According to PET-MAD-S 1.6 (machine-learned potential), cubic cesium cadmium chloride has a ΔH<sub>f</sub> of -1.8 eV/atom. When CsCdCl3 (6-layer polytype, P63/mmc) is measured, the formation enthalpy is -873 kJ/mol (powder, 298.1 K, solution calorimetry). At the GGA-PBEsol level, Pd<sub>2</sub>SiGe (Pmc2<sub>1</sub>) (3:3 superlattice) shows a ΔH<sub>f</sub> of -0.6 eV/atom. According to PET-OMat-S (machine-learned potential), AgLi<sub>2</sub>Sb (F-43m) has a ΔH<sub>f</sub> of -0.5 eV/atom. At the GGA-PBEsol level, Ni<sub>2</sub>PdCoGe<sub>2</sub>Si<sub>2</sub> (Pmm2) (1:1 superlattice) shows a ΔH<sub>f</sub> of -0.4 eV/atom. According to PBE+D3(BJ), an ultrathin sheet of molybdenum diselenide has a ΔH<sub>f</sub> of -0.6 eV/atom. At the LDA level, chalcopyrite copper aluminum diselenide (I-42d) (remark: doubtful: it includes the strain energy of another functional's geometry) shows a ΔH<sub>f</sub> of -0.6 eV/atom. At the GGA-PBE level, PtPdGeSi (Pmc2<sub>1</sub>) (1:1 superlattice) shows a ΔH<sub>f</sub> of -0.5 eV/atom. At the GGA-PBE level, Zr<sub>2</sub>TiHfN<sub>4</sub> (P-6m2) (2:2 superlattice) shows a ΔH<sub>f</sub> of -1.7 eV/atom. According to PET-OMAD-S (machine-learned potential), NbTiZrN<sub>3</sub> (P3m1) has a ΔH<sub>f</sub> of -1.7 eV/atom. According to GGA-PBEsol, GaAlSb<sub>2</sub> (P3m1) has a ΔH<sub>f</sub> of -0.1 eV/atom. According to GGA-PBEsol, In$_{2}$AlGaSb$_{4}$ (Pm) ((2+2) SL) has a ΔH<sub>f</sub> of -0.1 eV/atom. At the r²SCAN level, SnK<sub>2</sub>GeSb<sub>2</sub> (P3m1) (1:1 superlattice) shows a ΔH<sub>f</sub> of -0.4 eV/atom. According to GGA-PBEsol, Al<sub>4</sub>LaBa (P6/mmm) has a ΔH<sub>f</sub> of -0.3 eV/atom. According to GGA-PBE, Sc2In2AlGaN6 (Cm, monoclinic) (SL with (m, n) = (1, 1)) has a ΔH<sub>f</sub> of -0.8 eV/atom. At the LDA level, copper aluminum oxide (P3m1) (remark: doubtful: it includes the strain energy of another functional's geometry) shows a ΔH<sub>f</sub> of -1.8 eV/atom. At the r²SCAN level, MgCdGe2As4 (I-4) (1 + 1 superlattice) shows a ΔH<sub>f</sub> of -0.3 eV/atom. According to GGA-PBE, TiNbCuRuAl4 (Pmm2, orthorhombic) (SL with (m, n) = (1, 1)) has a ΔH<sub>f</sub> of -0.3 eV/atom. According to GGA-PBE, TiHfCN (Pm) (2:2 superlattice) has a ΔH<sub>f</sub> of -1.3 eV/atom. At the PBE+D3(BJ) level, a 2D form of Cd2AsBr shows a ΔH<sub>f</sub> of -0.3 eV/atom. At the PET-OMAD-S+D3(BJ) (machine-learned potential) level, MoSSe (P-6m2) shows a ΔH<sub>f</sub> of -0.9 eV/atom. According to PET-MAD-S 1.6 (machine-learned potential), SnPbSeTe (P4/mmm) has a ΔH<sub>f</sub> of -0.4 eV/atom. According to MACE-MPA-0+D3(BJ) (machine-learned potential), Li2SrTa2O7 (I4/mmm) has a ΔH<sub>f</sub> of -3.0 eV/atom. According to SCAN, an ultrathin sheet of InBiSeTe<sub>2</sub> (remark: doubtful: it includes the strain energy of another functional's geometry) has a ΔH<sub>f</sub> of -0.3 eV/atom. According to MACE-MPA-0 (machine-learned potential), Hg<sub>2</sub>SiGeN<sub>4</sub> (P3m1) (2:2 superlattice) has a ΔH<sub>f</sub> of 0.4 eV/atom.